Computed values

compound  symmetry  case  method  result  experimental value
MgHg2STe2  Cm  pressurized to 1.5 GPa  HSE  calculated lowest direct bandgap 0.917 eV  -
ordered Hg0.6Zn0.4Te  Cm  -  HSE  calculated lowest direct bandgap 0.784 eV  -
ordered Ba0.5Sr0.5In2O4  Pm  pressurized to 4 GPa  HSE  calculated lowest direct bandgap 3.888 eV  -
C2HgN2O2  Cmce  -  CAM-B3LYP  calculated lowest direct bandgap 8.023 eV  optical gap 4.4 eV (optical measurement)
PbCdF4  P4/mmm  pressurized to 15 GPa  PBEsol+D3(BJ)  calculated lowest direct bandgap 3.741 eV  -
AlSnTe3  P-31m  in the AlGeTe3 lattice  rev-vdW-DF2  calculated lowest direct bandgap 0.412 eV  -
Hg2Mg5S4Se3  R3m  biaxially strained by +1.5% in the (11-20) plane  HSE  calculated lowest direct bandgap 1.123 eV; energy relative to the unstrained structure 2.821 meV/atom; mean in-plane stress (negative in compression) 1.236 GPa  -
pyrite-type SiO2  -  -  HLE17  calculated lowest direct bandgap 4.961 eV  SiO2 (P42/mnm): optical gap 8.75 eV (single crystal, 290 K, optical absorption threshold)
C4H4N6Te5  P2_1/c  -  HSE06+D3  calculated lowest direct bandgap 1.279 eV; hole effective mass (harmonic mean over directions) 2.473 m0  -
Mg2CdGeO4  Cm  -  r²SCAN  calculated lowest direct bandgap 1.322 eV  -
AuScO2  R-3m  in the AgScO2 lattice  GW (G0W0 from PBE)  calculated lowest direct bandgap 3.049 eV  -
Sr3SiO  Pnma  +1.2% biaxial strain in the (001) plane  HSE  calculated lowest direct bandgap 0.863 eV  Sr3SiO (Pnma): optical gap 0.84 eV (from a Tauc plot for a direct gap, at room temperature, by diffuse reflectance, on a pressed powder)
Na2AgTl3S6  C2/m  -  SCAN+rVV10  calculated lowest direct bandgap 0.300 eV  -
C4H6N2Se3  P2_1/c  -  r2SCAN+D3(BJ)  calculated lowest direct bandgap 2.517 eV  -
Mg2Pb5S5Se2  Cm  [010] axis strained uniaxially by -2%  DFT-LDA  calculated lowest direct bandgap 0.677 eV  -
BiTe2I4  P-1  -  DFT-LDA  calculated lowest direct bandgap 0.541 eV  -
Sn2HfSiO6  R3  -  HSE12  calculated lowest direct bandgap 4.446 eV  -
Ga5H9  I4mm  pressurized to 0.5 GPa  GW (G0W0 from PBEsol)  calculated lowest direct bandgap 4.099 eV; median energy of optical transitions 7.058 eV  -
Ca2GeF8  C2/m  in the Sr2GeF8 lattice  HSE  calculated lowest direct bandgap 7.450 eV  -
La3Y2LuO9  P3m1  biaxially strained by -2.25% in the (10-10) plane  SG4  calculated lowest direct bandgap 3.311 eV  -
wurtzite-kesterite Ag2ZnSiS4  -  pressurized to 1.5 GPa  HSE  calculated lowest direct bandgap 3.149 eV; hole effective mass (harmonic mean over directions) 0.837 m0  Ag2ZnSiS4 (monoclinic, Pc) at ambient pressure: band gap 3.28 eV (direct)
Na5HF4  C2/m  +1% biaxial strain in the (010) plane, other dimensions held  HSE  calculated lowest direct bandgap 6.648 eV; energy relative to the unstrained structure 0.579 meV/atom; mean in-plane stress (negative in compression) 1.013 GPa  -
CdPb5S2Se4  P1  -  revM11  calculated lowest direct bandgap 5.154 eV  -
ZnIn2GeO6  R3  -  sX-LDA  calculated lowest direct bandgap 3.681 eV  -
CO2  P42/mnm  -  PBE0  calculated lowest direct bandgap 3.236 eV  -
ordered Mg0.5Cd0.5TlF3  P4/mmm  pressurized to 6 GPa  GLLB-SC  calculated lowest direct bandgap 6.374 eV  -
Zn6STe5  P3m1  -  HSE  calculated lowest direct bandgap 1.442 eV  -
ordered Sr2AsCl0.5Br0.5  P-1  pressurized to 6 GPa  r2SCAN0  calculated lowest direct bandgap 1.630 eV  -
GeSb6S10  R-3m  -  DFT-LDA  calculated lowest direct bandgap 0.392 eV  -
ordered Zr0.25Ti0.75O2  Pm  [010] axis strained uniaxially by +2.4%  DD-RSH-CAM  calculated lowest direct bandgap 5.181 eV  -
Sc4P2Se3  C2/m  -  PBE0  calculated lowest direct bandgap 2.123 eV  -
ordered Cd0.375Hg0.625O  P1  pressurized to 2 GPa  HSE06+D3(BJ)  calculated lowest direct bandgap 1.572 eV  -